Ti(SeO3)2 (P21/c): calculated and measured properties

Volume. Calculations give 13.87 Å³/atom with r²SCAN+D3(BJ)-ATM, 14.06 Å³/atom with PBEsol, 15.2 Å³/atom with SevenNet-0 (machine-learned potential), 14.12 Å³/atom with r2SCAN, 15.12 Å³/atom with PBE, 15.09 Å³/atom with SevenNet-l3i5 (machine-learned potential), 15.16 Å³/atom with MACE-MPA-0 (machine-learned potential) and 14.11 Å³/atom with r²SCAN+rVV10. Measurements give 13.75 Å³/atom (diffraction).